Simulation summary

compound & space group & functional & volume [Å³ per atom] & experimental value \\
\hline
GaN & P63cm & r²SCAN & 15.6 & GaN (P63mc): volume 11.52 Å³/atom (diffraction) \\
tetragonal ZnBeSe$_{2}$ & #122 & r²SCAN+rVV10 & 19.6 & - \\
tetragonal Hg$_{2}$PoF$_{5}$ & #92 & r²SCAN+rVV10 & 18.1 & - \\
BeZnP4 & C2221 & r²SCANh & 18.0 & - \\
AlTiNbO6 & Pc & BEEF-vdW & 10.8 & - \\
trigonal Y$_{4}$C$_{12}$P$_{3}$ & #164 & rev-vdW-DF2 & 13.7 & - \\
monoclinic CsV$_{2}$O$_{5}$ & #14 & r²SCAN+U & 17.3 & volume 16.89 Å³/atom (diffraction) \\
orthorhombic GaP$_{3}$N$_{6}$ & #43 & r²SCAN & 10.9 & - \\
tetragonal Sr$_{7}$Mn$_{4}$O$_{15}$ & #139 & r²SCAN+U & 12.5 & - \\
tetragonal Zr$_{2}$Nb$_{2}$Zn & #139 & r²SCAN & 19.2 & - \\
trigonal BaZrTeO$_{6}$ & #149 & PBE0 & 16.2 & - \\
trigonal PbSi$_{2}$O$_{6}$ & #162 & r²SCAN & 9.7 & - \\
cubic ordered In$_{2.5}$Al$_{0.5}$I$_{4}$ & #216 & r²SCAN+rVV10 & 46.0 & - \\
cubic Zn$_{3}$Sn & #225 & r²SCAN & 18.3 & - \\
trigonal TiSeS & #156 & r²SCAN+rVV10 & 20.8 & - \\
orthorhombic Na$_{2}$W$_{2}$O$_{7}$ & #46 & r²SCAN & 12.8 & Na2W2O7 (Cmce): volume 14.36 Å³/atom (diffraction) \\
tetragonal CsFe$_{2}$As$_{2}$ & #139 & r²SCAN & 24.3 & - \\
tetragonal Co$_{8}$Pt & #139 & r²SCAN & 11.4 & - \\
orthorhombic CaInGaO$_{4}$ & #62 & HSE06 & 11.3 & - \\
KV6S8 & P-6 & r²SCAN & 17.6 & - \\
cubic TiRuIr$_{6}$ & #225 & r²SCAN & 14.1 & - \\
Cu2Hg3Ga2S2Cl6 & P-1 & HSEsol & 27.8 & - \\
tetragonal NiIn$_{2}$O$_{4}$ & #91 & r²SCAN+U & 12.4 & - \\
CoGeTe4 & P-3m1 & r²SCAN+D4 & 25.3 & - \\
monoclinic KNbTe$_{2}$ & #11 & r²SCAN+rVV10 & 28.1 & - \\
cubic Zn$_{2}$S & #205 & HSE06 & 19.5 & - \\
hexagonal Ba$_{5}$Tl$_{3}$ & #193 & r²SCAN & 46.1 & - \\
pyrochlore Dy$_{2}$Ge$_{2}$O$_{7}$ & - & r²SCAN & 11.1 & - \\
trigonal KMnHTe & #156 & r²SCAN+rVV10 & 25.7 & - \\
La3BeTiTe3S4 & P63 & r²SCAN & 25.9 & - \\
orthorhombic PtVO$_{4}$ & #26 & r²SCAN+U & 11.3 & - \\
orthorhombic Bi$_{2}$O$_{2}$S & #58 & r²SCAN+rVV10 & 17.6 & - \\